Simulation summary

crystal & space group & system & theory & remark & result & lab value \\
\hline
BePbTe3Zn & Cc & - & r²SCAN & - & hole conductivity effective mass (directional harmonic mean) 0.525 m_e & - \\
AlAs2BiIn2 & Cm & - & PET-OMat-S (machine-learned potential) & - & modulus of rigidity (Hill average) 21.56 GPa; polycrystalline Young's modulus (Hill) 55.78 GPa; Poisson's ratio (Voigt–Reuss–Hill average) 0.294; polycrystalline longitudinal sound velocity 3.632 km/s; speed of sound (shear waves, polycrystal) 1.963 km/s; Debye characteristic temperature from elastic data 208.9 K & - \\
Cd2Te7Zn5 & R3m & - & r²SCAN & without LO-TO splitting & highest phonon wavenumber at q = 0 (without LO–TO splitting) 196 1/cm & - \\
GeS3SeZn2 & Cm & - & GW (G0W0 from PBEsol) & - & computed lowest direct bandgap 3.333 eV & - \\
AlBa2GaSn2Zn4 & Amm2 & - & r2SCAN+D3(BJ) & - & computed band gap 0.00 eV & - \\
Ge2HfO8Pb & Cmm2 & - & r2SCAN+rVV10 & doubtful: it includes the strain energy of another functional's geometry & enthalpy of formation -2.08 eV per atom & - \\
WMo2Cr & F-43m & - & HSE06 & - & computed band gap 0.00 eV & - \\
hexagonal close-packed titanium & - & -1.6% uniaxial strain along [1-100] & GFN1-xTB (tight binding) & - & atomic volume 18.2 Å³ per atom & unstrained Ti (P63/mmc): volume 17.66 Å³/atom (diffraction) \\
Co3FeSn8 & P422 & - & vdW-DF-C09 & - & DOS within ~0.4 eV of EF 0.735 states/eV per atom & - \\
LaMgPdSi2 & I-4m2 & - & PBEsol & - & bulk elastic modulus 103 GPa & - \\
Hf3Rh2Cu & P4/mmm & - & PBEsol & - & bulk elastic modulus 174 GPa & - \\
wurtzite MgSe & P63mc & +2.4% biaxial strain in the (10-10) plane & PET-MAD-S 1.6 (machine-learned potential) & - & elastic strain energy 6.717 meV/atom; mean in-plane normal stress in the tension-positive convention 1.654 GPa & - \\